Calculations on MgV2O6 (C2/m) (uniaxial strain ∥ [100]: -2.4%) with GGA-PBEsol (remark: doubtful: a label or description may not fit the structure that was computed) yield a volume of 12.9 Å³ per atom. Measurements on unstrained MgV2O6 (C2/m) find a volume of 11.28 Å³/atom (diffraction). With LDA, we obtain for YSc2Al3N6 (P3m1) a volume of 10.0 Å³ per atom. With GGA-PBEsol, we obtain for La2Sc3P4As (Imm2) a volume of 22.0 Å³ per atom. With GGA-PBEsol, we obtain for KAuH2 (R-3m) a volume of 20.9 Å³ per atom. Calculations on Zn4SSe2Te (R3m) with GGA-PBEsol yield a volume of 22.9 Å³ per atom. Calculations on InGa5P3As3 (P3m1) with r²SCAN yield a volume of 22.4 Å³ per atom. Calculations on FeAu2Rh (I-4m2) (at 4 GPa) with SevenNet-l3i5 (machine-learned potential) yield a volume of 15.5 Å³ per atom. Calculations on YWN3 (R3c) (at 2.5 GPa) with GGA-PBEsol yield a volume of 11.8 Å³ per atom. Calculations on KCuO (I4/mmm) (+1.5% equibiaxial strain in (001)) with SevenNet-l3i5 (machine-learned potential) yield a volume of 20.7 Å³ per atom. When unstrained KCuO (I4/mmm) is measured, the volume is 19.82 Å³/atom (diffraction). With GGA-PBEsol, we obtain for Ti5VNiPd (Pmm2) (+3% equibiaxial strain in (100)) a volume of 15.2 Å³ per atom. Calculations on AgInP2Se5S (P1) with HSE06+D3 yield a volume of 24.9 Å³ per atom. With r²SCAN, we obtain for CrTiSi3C5 (P3m1) a volume of 11.1 Å³ per atom. With GGA-PBEsol, we obtain for AuSn2Sb (R-3m) (+1% equibiaxial strain in (0001)) a volume of 25.2 Å³ per atom. With rVV10, we obtain for As3SbSe2Te4 (R3m) a volume of 28.5 Å³ per atom. Calculations on Rh4S3OCl4 (P3m1) with rVV10 yield a volume of 18.7 Å³ per atom. With r2SCAN+SOC, we obtain for Sc4Au4Cu3Ag (I4mm) a volume of 17.0 Å³ per atom. With PET-OMat-S (machine-learned potential), we obtain for CoPdCu2N (P4/mmm) (-1.5% equibiaxial strain in (001)) a volume of 11.2 Å³ per atom. Calculations on TiNiSi4 (P4/mmm) (-0.8% equibiaxial strain in (100)) with GGA-PBEsol yield a volume of 14.3 Å³ per atom. Calculations on LaHf2Ga2 (I4/mmm) with GGA-PBEsol yield a volume of 22.5 Å³ per atom. With rev-vdW-DF2, we obtain for SrLi2GeS2Se2 (C2) a volume of 22.5 Å³ per atom. Calculations on CaAu2Ge2 (I4/mmm) with PBEsol+D3(BJ) yield a volume of 19.4 Å³ per atom. In experiments on it, the volume is 20.08 Å³/atom (diffraction). With r2SCAN+D3(BJ)-ATM, we obtain for Al2SeSI2 (P-1) a volume of 31.7 Å³ per atom. Calculations on Ag5Ge (Amm2) with r²SCAN yield a volume of 17.3 Å³ per atom. With LDA, we obtain for VMo2 (I4/mmm) a volume of 14.1 Å³ per atom. With SCAN+rVV10, we obtain for SiP (R-3m) a volume of 20.3 Å³ per atom. In experiments on SiP (Cmc21), the volume is 20.64 Å³/atom (293 K, diffraction). Calculations on Pd3Al (P63/mmc) with GGA-PBEsol yield a volume of 14.3 Å³ per atom. Calculations on Ba3BrCl5 (Amm2) with r2SCAN+D3(BJ)-ATM yield a volume of 30.1 Å³ per atom. Calculations on LaGaSi2 (P-3m1) with GGA-PBEsol yield a volume of 21.0 Å³ per atom. Calculations on TaNi2In (Fm-3m) with GGA-PBEsol yield a volume of 14.2 Å³ per atom. With r²SCAN, we obtain for GaAl2N3 (I-4m2) (uniaxial strain ∥ [001]: -3%) a volume of 10.6 Å³ per atom. With HSE, we obtain for Ti2V2NiZn (I-4m2) a volume of 14.0 Å³ per atom. Calculations on Hf2ScN (P63/mmc) (uniaxial strain ∥ [11-20]: -1.2%) with PET-OMAD-S (machine-learned potential) yield a volume of 17.0 Å³ per atom.